Simulation summary

Cs2SrF4 in Pbam by DFT-r2SCAN → V/N 23.9 Å³/atom
NbO(PO4) in Cmc21 by DFT-r2SCAN → V/N 14.9 Å³/atom [measured: NbO(PO4) (P4/n): volume = 11.97 Å³/atom (298 K, diffraction)]
MgGe2S2 in P-3m1 by DFT-r2SCAN → V/N 21.5 Å³/atom
LiZnGeO2(BO3) in Pbam by DFT-r2SCAN → V/N 8.9 Å³/atom
1T-cobalt diselenide by DFT-r2SCAN → V/N 18.2 Å³/atom [measured: CoSe2 (Pa-3): volume = 16.76 Å³/atom (diffraction)]
zirconium tin telluride (ZrSnTe) in P4/nmm by DFT-r2SCAN → V/N 24.6 Å³/atom
Cu16ZnGa15Se16S15At in P1 by r²SCANh → V/N 20.5 Å³/atom
CaZn(CO3)2 in P-4n2 by PBE0 → V/N 12.2 Å³/atom
Ca3C24F2 in P6/mmm by r²SCAN+rVV10 → V/N 10.6 Å³/atom
lanthanum lutetium sulfide (LaLuS3) in Pnma by r²SCAN+rVV10 → V/N 24.0 Å³/atom
Na2(NH3)H2 in Cm by r²SCAN+rVV10 → V/N 11.8 Å³/atom
calcium technetium oxide (Ca4Tc5O20) in I41/a by DFT-r2SCAN → V/N 13.5 Å³/atom
calcium tin nitride (CaSnN2) in R-3m by r²SCAN+rVV10 → V/N 13.0 Å³/atom
magnesium manganese oxide (Mg7MnO8) in Fm-3m by r²SCAN+U → V/N 9.5 Å³/atom
yttrium indium sulfide (YInS3) in Pnma by DFT-r2SCAN → V/N 22.1 Å³/atom
CsCdInS3 in C2/c by r²SCAN+rVV10 → V/N 29.3 Å³/atom
LiCa7Te8F48 in I4mm by DFT-r2SCAN → V/N 19.9 Å³/atom
RbMg6(BF4)F12 in P21/m by DFT-r2SCAN → V/N 12.6 Å³/atom
hafnium ruthenium palladium arsenide (Hf2RuPdAs2) in I-42d by DFT-r2SCAN → V/N 18.7 Å³/atom
perovskite yttrium orthoferrite by r²SCAN+U → V/N 11.3 Å³/atom [measured: volume = 11.19 Å³/atom (diffraction)]
TiGe2Si9N16 in Pm by DFT-r2SCAN → V/N 11.0 Å³/atom
InSb31O48 in P1 by r²SCANh → V/N 17.0 Å³/atom
PtSiS in Pbca by r²SCAN+rVV10 → V/N 16.5 Å³/atom
nickel platinum telluride (Ni7Pt4Te) in I4/mmm by DFT-r2SCAN → V/N 14.4 Å³/atom
yttrium silver palladium oxide (YAgPd6O8) in Pm-3 by DFT-r2SCAN → V/N 12.0 Å³/atom
CsTi3O6 in Cmcm by DFT-r2SCAN → V/N 16.5 Å³/atom
iron diboride in Pmmn by DFT-r2SCAN → V/N 7.6 Å³/atom [measured: FeB2 (P6/mmm): volume = 8.12 Å³/atom (diffraction)]
magnesium nickel oxide (Mg2Ni3O8) in C2/m by r²SCAN+U → V/N 9.6 Å³/atom
PbPoO3 in P21/c by DFT-r2SCAN → V/N 17.2 Å³/atom
WMn4Ni8Cd8 in P4/m by DFT-r2SCAN → V/N 16.7 Å³/atom
Zn7Be24GeTe32 in Cm by r²SCANh → V/N 24.2 Å³/atom
LaPd2 intermetallic in Pnma by DFT-r2SCAN → V/N 21.5 Å³/atom